Simulation summary

Calculations on rhombohedral bismuth telluride (Bi₈Te₉) [R3̄m] (ε_biax = +2.25% in the (0001) plane) with PBE+D4 yield a volume of 34.8 Å³ per atom. Measurements on unstrained Bi8Te9 (R-3m) find a volume of 34.02 Å³/atom (diffraction).
With DFT (PBEsol), we obtain for rhombohedral LiSbS₂ [R3̄m] (-1% uniaxial strain parallel to [112̄0]) an E_strained − E_unstrained of 0.628 meV/atom and a uniaxial stress (tension positive) of -0.917 GPa.
Calculations on tetragonal SnHf₂SiO₈ [I4̄m2] with DFT-LDA yield a C33 of 473.1 GPa, a C44 of 55.68 GPa, a Voigt-Reuss-Hill Poisson ratio ν_VRH of 0.357, a polycrystalline longitudinal sound velocity of 6.532 km s⁻¹, a polycrystalline transverse sound velocity of 3.079 km s⁻¹ and an elastic-constant Debye temperature TD of 455.9 K.
With DFT (PBE), we obtain for cubic intermetallic YAl₂ [Fd3̄m] (ε_biax = +0.5% in the (001) plane) a lowest zone-centre optic mode frequency (negative when imaginary) of 153.4 cm-1.
With DFT (PBEsol), we obtain for cubic RuBaO₃ (+2% uniaxial strain parallel to [111]) a DOS spin polarization near EF of 3.61 %, an E_strained − E_unstrained of 3.769 meV/atom and a uniaxial stress (tension positive) of 4.526 GPa.
With DFT (PBEsol), we obtain for orthorhombic barium germanide (BaGe) [Cmcm] (-2% uniaxial strain parallel to [001]) a total DOS at the Fermi energy of 0.391 states/eV per atom, an E_strained − E_unstrained of 2.458 meV/atom and a uniaxial stress (tension positive) of -1.177 GPa.
Calculations on orthorhombic Zr₂HfGeO₈ [Imm2] with DFT (PBEsol) yield a hole conductivity effective mass (directional harmonic mean) of 1.849 m_0.
Calculations on zinc-blende CdTe [F4̄3m] with DFT-LDA yield a hole conductivity effective mass (directional harmonic mean) of 0.110 m_0. As measured, it has a hole mass of 0.63 m_e (zincblende, 300 K).
Calculations on trigonal Mo₄S₆SeTe [P3m1] with GFN1-xTB (tight binding) (remark: doubtful: it relaxed to a cell whose proportions differ from the given one's by over 8%) yield a hole conductivity effective mass (directional harmonic mean) of 1.100 m_0, a G_VRH of 27.68 GPa, a Young's modulus (Voigt–Reuss–Hill average) of 71.17 GPa, a C11 of 148.8 GPa and a C12 of 29.57 GPa.
Calculations on trigonal Hf₂W₂S₅Se₃ [P3m1] with PBE+D3(BJ) yield a volume of 20.2 Å³ per atom.
Calculations on tetragonal hafnium nickel silicide (HfNi₂Si₂) [I4/mmm] (ε_biax = -1.2% in the (001) plane) with PBE+SOC yield a calculated energy gap of 0.00 eV.
Calculations on tetragonal intermetallic Hf₂Ag [I4/mmm] with DFT (PBEsol) yield a volume of 19.8 Å³ per atom.
Calculations on monoclinic zirconium titanium nitride (ZrTi₂N₃) [P2/m] (-1.2% uniaxial strain parallel to [010]) with DFT (PBEsol) yield a lattice parameter a of 5.328 angstrom, a cell length b of 3.033 angstrom, a unit-cell parameter c of 7.543 angstrom, a theoretical density of 6.238 g/cm3, an average nearest-neighbor distance ⟨dNN⟩ of 2.140 angstrom and a shortest center-to-vertex distance in the Ti coordination polyhedron of 2.097 angstrom.
Calculations on TiBiFe2O6 [R3] (-2.25% uniaxial strain along [0001]) with DFT (PBEsol) (remark: not the ground state) yield a total magnetic moment per atom of 0.90 μB/atom.
With DFT (PBE), we obtain for a sheet of WMoSe4 a hole conductivity effective mass (directional harmonic mean) of 0.536 m_0.
With PBE0@PBE, we obtain for tetragonal lead aluminum niobium oxide (Pb₂AlNbO₆) [P4/mmm] (+3.6% (110) biaxial strain, out-of-plane dimension fixed) a calculated Eg (direct) of 3.345 eV.
With DFT (PBE), we obtain for trigonal indium gallium aluminum arsenide (InGaAlAs₃) [P3m1] (ε_biax = -4.5% in the (0001) plane) a lattice parameter a of 3.967 angstrom, a unit-cell parameter c of 21.01 angstrom, a theoretical density of 5.059 g/cm3, an average nearest-neighbor distance ⟨dNN⟩ of 2.475 angstrom, a shortest center-to-vertex distance in the As coordination polyhedron of 2.448 angstrom and a largest As–ligand distance in the first coordination shell of 2.652 angstrom.
With DFT (PBE), we obtain for cubic magnesium cadmium indium sulfide (MgCdIn₄S₈) [F4̄3m] (remark: doubtful) a hole conductivity effective mass (directional harmonic mean) of 1.167 m_0.
With EAM (force field), we obtain for orthorhombic intermetallic Fe₂Co₃Pt [Cmmm] a lowest zone-centre optic mode frequency (negative when imaginary) of 67.24 cm-1.
Calculations on tetragonal lanthanum gold silicide (LaAuSi) [I4₁md] with DFT (PBEsol) yield a N(E) within ~0.2 eV of EF of 0.745 states/eV per atom.
With DFT (PBEsol), we obtain for GeSiO4 [Cmmm] (+2.4% biaxial strain in the (001) plane) an E_strained − E_unstrained of 11.96 meV/atom and a mean in-plane stress σ∥ (positive = tensile) of 9.106 GPa.
Calculations on rhombohedral ZnSiN₂ [R3m] with DFT (PBEsol) (remark: doubtful) yield an εs of 10.9.
With r2SCAN meta-GGA, we obtain for a sheet of NbSe2 (-1.2% biaxial strain in its plane) (remark: without LO-TO splitting) a highest-frequency Γ mode without LO–TO splitting of 302 cm-1.
Calculations on monoclinic Zn₂As₃I [C2/c] (-1.5% uniaxial strain parallel to [010]) with HSE06@PBE yield a calculated Eg (direct) of 1.929 eV.